| Compound | Symmetry | Case | Functional | Remark | Result | experiment |
|---|---|---|---|---|---|---|
| calcium titanium silicate (CaTiSiO$_5$) | C2/c, No. 15 | - | vdW-DF2 | - | polycrystalline shear modulus G 69.9 GPa; polycrystalline elastic modulus E 176 GPa; isotropic Poisson ratio ν 0.257; elastic modulus C$_{11}$ 180 GPa; elastic modulus C$_{12}$ 71.6 GPa; elastic modulus C$_{13}$ 59.6 GPa | - |
| bismuth telluroiodide (BiTeI) | P3m1, No. 156 | lattice parameters and atomic positions from r2SCAN+rVV10 | DFT (r2SCAN) | of the electrons alone, at long wavelengths | refractive index 3.24; double refraction 0.767 | - |
| monazite samarium phosphate | - | - | r2SCAN+rVV10 | - | static relative permittivity 10.7 | static permittivity 11.1 (ceramic, at microwave frequency) |
| marcasite-type OsAs$_2$ | - | - | PBE+D3 | - | formation energy per atom -0.24 eV atom⁻¹ | - |
| cesium tetrachlorocuprate (Cs$_2$CuCl$_4$) | Pnma, No. 62 | - | r2SCAN+D4 | - | longitudinal sound speed c$_l$ 2.53 km s⁻¹; transverse sound velocity 1.24 km s⁻¹; Debye temperature 128 K | - |
| tetragonal Ru$_2$Ge$_3$ | - | - | SCAN | - | formation energy per atom -0.41 eV atom⁻¹ | - |
| Cs$_2$HgSe$_2$ | Pbam, No. 55 | - | revPBE+D3 | - | calculated minimum direct band gap 2.00 eV | band gap 2.9 eV (powder, diffuse reflectance) |
| FeB-type lanthanum monosilicide | Pnma, No. 62 | - | B3LYP | - | total magnetic moment per atom 0.00 μ_B/atom | - |
| 1T-iron(II) iodide | - | - | vdW-DF-cx | - | μ$_{spin}$(Fe) 3.39 μB | ordered moment 3.7 μB (CdI2 type, for Fe) |
| gamma-germanium nitride | - | - | HSE06+D3 | - | calculated energy gap 3.57 eV | - |
| cubic perovskite calcium titanate | - | - | DFT (PBEsol) | - | volume per atom 11.3 A^3/atom | CaTiO3 (Pnma): volume 11.17 Å³/atom (diffraction) |
| monazite cerium(III) phosphate | - | - | vdW-DF-cx | - | μ$_{spin}$(Ce) 0.94 μB | - |